DFT results

Pd2VGa [I4/mmm]
functional: PBE
E_form: -0.38 eV/atom

Fe3Sb [P63/mmc]
functional: r2SCAN
site magnetic moment (max.): 2.78 μB
μ0M: 1.65 T
absolute spin polarisation at the Fermi level: 34 %
energetic preference for ferromagnetism over the lowest-lying alternative ordering: 46 meV per magnetic atom

RbZn4TlSb4 [No. 5], spin-unpolarized
functional: r2SCAN
cell volume per atom: 26.8 Å³ per atom

PbMgO3 [No. 148]
functional: r2SCAN
theoretical density: 7.61 g cm⁻³
formation energy ΔEcp relative to the most competing phases: 20 meV atom⁻¹
cohesive energy Ec: 4.38 eV/atom

UCu2Si2 [I4/mmm]
functional: r2SCAN
cell volume per atom: 15.9 Å³ per atom
lab value: volume 15.75 Å³/atom (diffraction)

Li4RhO4 [No. 132]
functional: r2SCAN
theoretical band gap: 1.00 eV

γ′-tetrairon nitride [No. 221]
functional: r2SCAN
theoretical density: 7.24 g cm⁻³
formation energy ΔEcp relative to the most competing phases: 18 meV atom⁻¹
cohesive energy Ec: 4.75 eV/atom
Fermi-level density of states: 0.48 per eV per atom
lab value: density 7.21 g/cm³ (roaldite, γ')

NaPd2AlO6 [No. 12]
functional: r2SCAN+rVV10
modulus of elasticity in shear: 44 GPa

Na2Pd2In3 [P-3m1], no spin
functional: r2SCAN+rVV10
cell volume per atom: 24.1 Å³ per atom

double perovskite Ca2MnReO6
functional: r2SCAN
cell volume per atom: 11.7 Å³ per atom

KNiPd4As3 [No. 63]
functional: r2SCAN
E_form: -0.45 eV/atom

LuOCl (lutetium oxychloride) [No. 129]
functional: HSE06+D3
E_form: -3.28 eV/atom
lab value: LuOCl (phase not stated): formation enthalpy -227 kcal/mol, or -3.28 eV/atom (298 K)

FeIrGe [No. 216]
functional: PBE
cell volume per atom: 16.4 Å³ per atom

CsOH·2H2O [No. 99]
functional: r2SCAN
cell volume per atom: 11.2 Å³ per atom
lab value: CsH5O3 (Pca21): volume 11.31 Å³/atom (diffraction)

Ra3In2O5Cl2 [No. 139]
functional: r2SCAN
magnetization M: 0.00 μ_B/atom

UCu5 [No. 216]
functional: PBE
E_form: 0.09 eV/atom

Cs3LuSb2 [No. 72]
functional: r2SCAN
theoretical density: 4.53 g cm⁻³
cohesive energy Ec: 2.71 eV/atom

Tl2Pb6Sb4Te7 [R-3m], no spin
functional: r2SCAN+rVV10
E_form: -0.35 eV/atom

Li2Cr3O6 [No. 12]
functional: r2SCAN
theoretical density: 4.25 g cm⁻³
formation energy ΔEcp relative to the most competing phases: 43 meV atom⁻¹
cohesive energy Ec: 5.11 eV/atom
Fermi-level density of states: 0.16 per eV per atom

W3Mo2F15 [No. 166]
functional: r2SCAN+U
cell volume per atom: 17.5 Å³ per atom

Sr2CrUO6 [P21/c]
functional: r2SCAN
magnetization M: 0.00 μ_B/atom

BaCa3Se4 [No. 194]
functional: PBE
theoretical density: 4.15 g cm⁻³
formation energy ΔEcp relative to the most competing phases: 34 meV atom⁻¹
cohesive energy Ec: 4.27 eV/atom

InGeAsSe [P-3m1]
functional: r2SCAN+rVV10
formation energy ΔEcp relative to the most competing phases: 46 meV atom⁻¹

YPd2Sb [Fm-3m]
functional: r2SCAN
magnetization M: 0.00 μ_B/atom